| Compound | Space group | Case | Functional | Remark | Result | measured |
|---|---|---|---|---|---|---|
| LaRu2SiAs | I4mm | -1% biaxial strain in the (001) plane | DFT (r2SCAN) | - | strain perpendicular to the (001) plane 1.010 % | - |
| KLiMg2Bi2 | P4mm | - | PET-OMat-S (machine-learned potential) | - | stiffness matrix element C44 2.51 GPa; polycrystalline Poisson's ratio ν (Hill average) 0.306 | - |
| Pb4CGe3 | P-4m2, tetragonal | +3% (001) biaxial strain | hybrid DFT (HSE06) | - | lowest optical phonon frequency at Γ (imaginary shown as negative) 30.84 cm⁻¹ | - |
| Mn2As5P3 | P1, triclinic | - | DFT-PBEsol | - | volume 16.3 Å^3/atom | - |
| gamma-trigermanium tetranitride | Fd-3m, cubic | at a pressure of 2.5 GPa | DFT-PBEsol | - | lowest optical phonon frequency at Γ (imaginary shown as negative) 150.4 cm⁻¹; mean clamped-ion dielectric constant 6.840; static refractive index n(0) averaged over directions 2.615; optical anisotropy Δn (n_e − n_o) 0.000 | Ge3N4 (Fd-3m) at ambient pressure: refractive index = 2.4 (Brillouin scattering combined with laser ultrasonics) |
| NbRuPt2 | P4/mmm, tetragonal | - | DFT (r2SCAN) | - | ρ 16.02 g cm⁻³; mean nearest-neighbor separation 2.732 Å; cell length a 3.863 Å; lattice parameter c 4.057 Å; mean bond length between the Pt site and its 12 nearest neighbours 2.778 Å | - |
| InScCu2O2Te2 | P4mm, tetragonal | - | BLYP+U | - | DOS within ~0.2 eV of E_F 0.327 states/eV per atom | - |
| Ni2AgAl3 | Cmmm | - | GAM | - | DOS within ~0.2 eV of E_F 0.318 states/eV per atom | - |
| wurtzite beryllium monoxide | P6_3mc, hexagonal | under +2.25% shear between [1-100] and [11-20] | DFT-PBEsol | without LO-TO splitting | highest phonon wavenumber at q = 0 (without LO–TO splitting) 872 cm⁻¹ | unstrained BeO (bromellite, P63mc): highest zone-centre phonon = 1097 cm⁻¹ (Raman) |
| Ba4Sc4AsP3 | I4mm, tetragonal | - | MS-PBEl | - | DOS within ~0.4 eV of E_F 0.888 states/eV per atom | - |
| LaLuTa2O8 | C2, monoclinic | - | hybrid DFT (HSE06) | - | volume 12.8 Å^3/atom | - |
| Pb4SnTe5 | R-3m, rhombohedral | (0001) biaxial strain, ε_∥ = -3%, ε_⊥ = 0 | MACE-MPA-0 (machine-learned potential) | - | lowest optical phonon frequency at Γ (imaginary shown as negative) 33.32 cm⁻¹ | - |
| Au3Pd2 | I4/mmm, tetragonal | - | PET-OMAD-S (machine-learned potential) | - | lowest optical phonon frequency at Γ (imaginary shown as negative) 65.77 cm⁻¹ | - |
| ZrTe2 | C2/m | - | DFT (r2SCAN) | - | Debye temperature (elastic) 213.6 K | - |
| CsErS2 | R-3m, rhombohedral | - | DFT (r2SCAN) | - | magnetic moment per atom 0.75 μ_B/atom | - |
| Ti2MoAl | P4/mmm, tetragonal | - | r2SCAN+SOC | - | DOS within ~0.2 eV of E_F 0.620 states/eV per atom; average Fermi velocity 3.771 10⁵ m/s | - |